At the DFT-LDA level, NiAlP (nickel aluminum phosphide) [F-43m] shows a bulk modulus of 159 GPa.

At the MS-PBEl level, the Ca-Pt-Ni-Ga compound CaPtNiGa2 [I-4m2] shows a formation energy from the elements of -0.64 eV atom⁻¹.

According to AM05, ZnAl5 [P-1] (remark: doubtful: the cells may differ in a second way, such as a distortion that only some of them made, so their differences needn't come from the stated change) has an electronic DOS in a window of about ±0.2 eV centered on the Fermi energy of 0.364 states/eV per atom.

At the r²SCAN level, Al3Ga3P2Sb4 [P3m1] (remark: without LO-TO splitting) shows an ω_max(Γ) of 423 cm^-1.

At the r²SCAN+SOC level, the Pd-Pt-Au-Cu compound PdPtAuCu2 [Cm] shows an electronic DOS in a window of about ±0.2 eV centered on the Fermi energy of 0.432 states/eV per atom.

According to DFT-LDA, KAlS2 (potassium aluminum sulfide) [C2] has a computed energy band gap of 3.04 eV.

At the HSE level, LaYO2 (lanthanum yttrium oxide) [R-3m] (P = 4.5 GPa) shows a V/N of 20.0 Å³ per atom.

According to r²SCAN, VTl3SeS3 [R3m] has a V/N of 28.0 Å³ per atom.

At the r²SCAN level, LiTiRhGe [F-43m] (remark: doubtful: two programs disagree under PBEsol) shows an average lattice thermal conductivity at 300 K of 20.01 W/m-K and an average κ_L at 300 K (isotopically pure) of 21.32 W/m-K.

At the GGA-PBEsol level, CuCoPd2As2 [P-4m2] shows a total magnetic moment per atom of 0.05 Bohr magnetons per atom.

According to GGA-PBEsol, the Zr-Zn-Al compound Zr2ZnAl [Cmmm] has a V/N of 18.3 Å³ per atom.

At the MACE-MPA-0 (machine-learned potential) level, ZnPd5As (zinc palladium arsenide) [P4/mmm] shows a V/N of 15.8 Å³ per atom.

At the GGA-PBEsol level, ordered In0.8Ga0.2P [I-4] (uniaxial strain ∥ [100]: -4.5%) shows a strain energy per atom of 10.68 meV/atom and a uniaxial tensile stress (negative in compression) of -2.969 GPa.

According to r²SCAN, SrAcAlO4 [I4mm] has a unit-cell parameter a of 3.799 Å, a c of 12.90 Å, a ρ of 7.237 g cm⁻³ and an average distance from each atom to its closest neighbor of 2.138 Å.

At the OFR2 level, L12 Pd3Ti (uniaxial strain ∥ [111]: -3%) (remark: doubtful: the average over energy may be far from the value at the Fermi level itself, and can even change the other way) shows an electronic DOS in a window of about ±0.2 eV centered on the Fermi energy of 0.480 states/eV per atom and an average Fermi velocity of 2.308 10⁵ m/s.

According to HSE, SrGaAlSe4 (strontium gallium aluminum selenide) [P4/nbm] has a m_e* of 0.32 m₀.

According to r²SCAN, the V-Mo-Cr compound V2MoCr [F-43m] ((001) biaxial strain, ε_∥ = +3%, ε_⊥ = 0) has a lowest ω_opt(Γ) (< 0 if imaginary) of 218.7 cm^-1.

At the PET-OMAD-S (machine-learned potential) level, Hg7Cu [Fmmm] shows a formation energy from the elements of 0.08 eV atom⁻¹.

At the vdW-DF level, thortveitite-type indium digermanate (biaxial ε_∥ = +1.5%, (001) plane) shows a V/N of 14.4 Å³ per atom. As measured, unstrained In2Ge2O7 (C2/m) has a volume of 12.54 Å³/atom (diffraction).

At the vdW-DF-cx level, CdTlFBr2 [P2_1/m] shows a V/N of 26.9 Å³ per atom.

According to MS1, the Mo-Ru-Ni compound Mo6RuNi [Pm-3] has a V/N of 14.8 Å³ per atom.

At the r²SCAN+rVV10 level, ZrPt2S4Se2 [Cm] shows a formation energy from the elements of -0.88 eV atom⁻¹.

According to PET-OMAD-S (machine-learned potential), Ti2PdSb3 (titanium palladium antimonide) [P-4m2] has a formation energy from the elements of -0.46 eV atom⁻¹.

According to TM, Ag4CaAs2 (silver calcium arsenide) [R-3m] has an electronic DOS in a window of about ±0.2 eV centered on the Fermi energy of 0.123 states/eV per atom.